Calculated properties

According to r2SCAN meta-GGA, cubic Li<sub>3</sub>Bi<sub>3</sub>Te<sub>2</sub>O<sub>12</sub> [Ia-3d, cubic] has a bulk modulus K of 118 GPa.

At the r2SCAN+rVV10 level, a (100) slab of monoclinic CuIrTe<sub>4</sub> [P2<sub>1</sub>/c, monoclinic] shows a surface energy of 0.6 J m-2.

At the r2SCAN meta-GGA level, trigonal NaCaLa<sub>4</sub>Pt<sub>6</sub>As<sub>6</sub> [P-3m1, trigonal] shows a mass density of 9.29 g/cm3, a formation energy with respect to competing phases of 26 meV atom⁻¹, a cohesion energy of 5.15 eV atom⁻¹ and a DOS at E<sub>F</sub> of 0.26 per eV per atom.

At the r2SCAN+rVV10 level, a neutral tungsten-site vacancy (V<sub>W</sub>) in triclinic Ge<sub>2</sub>W<sub>8</sub>Se<sub>13</sub>S<sub>16</sub> [P-1, triclinic] (W-rich regime) shows an E<sub>form</sub> of 6.7 eV.

According to r2SCAN+rVV10, orthorhombic Sc<sub>2</sub>W<sub>3</sub>O<sub>12</sub> [Pbcn, orthorhombic] has a calculated E<sub>gap</sub> of 4.7 eV.

At the r2SCAN+rVV10 level, orthorhombic CdIn<sub>3</sub>O<sub>5</sub>F [I2<sub>1</sub>2<sub>1</sub>2<sub>1</sub>, orthorhombic] shows a bulk modulus K of 154 GPa.

At the r2SCAN meta-GGA level, an orthorhombic samarium nickel silicide SmNi4Si(221) slab [Cmmm] (no spin) shows a surface energy of 2.0 J m-2.

According to r2SCAN meta-GGA, tetragonal Li<sub>6</sub>MgSiAs<sub>4</sub> [I-42m, tetragonal] has a calculated E<sub>g</sub>^dir of 1.46 eV.

According to r2SCAN meta-GGA, tetragonal VO(OH) [I4/m, tetragonal] has a mass density of 3.37 g/cm3 and a cohesion energy of 5.19 eV atom⁻¹. As measured, VO(OH) (montroseite, Pnma) has a density of 4 g/cm³.

According to r2SCAN meta-GGA, SmPdSn [Pnma] has an average volume per atom of 23 Å³ per atom. Experiment gives it a volume of 22.48 Å³/atom (diffraction).

According to r2SCAN+U ΔSCF, scaled to measurement, GdSiPN4 [I-4] has an estimated lowest 4f→5d absorption energy of Ce³⁺ of 3.00 eV.

At the r2SCAN meta-GGA level, Ag3HgRu4O12 [C2/m] shows a magnetic moment per atom of 0.0 μB per atom.

At the r2SCAN+rVV10 level, tetragonal Sc<sub>2</sub>SnO<sub>2</sub> [I4/mmm, tetragonal] shows a contribution of {001} to the surface area of the equilibrium crystal shape (ECS) of 0.0 %.

According to the study of a defect (r2SCAN+rVV10, against HSE06's band edges, with one trapped carrier's self-interaction removed), interstitial H in CuSnI3 [R-3] has a defect formation energy (DFE) with E<sub>F</sub> at the center of the band gap, under defect-favoring growth conditions of 1.23 eV.

At the r2SCAN meta-GGA level, CsBaPtAu [Pmmn] shows a mass density of 8.07 g/cm3, a formation energy with respect to competing phases of 77 meV atom⁻¹ and a cohesion energy of 3.51 eV atom⁻¹.

According to r2SCAN+rVV10, hexagonal LiIr [P6<sub>3</sub>/mmc, hexagonal] has an average volume per atom of 13 Å³ per atom. In the lab, LiIr (P-6m2) shows a volume of 13.36 Å³/atom (diffraction).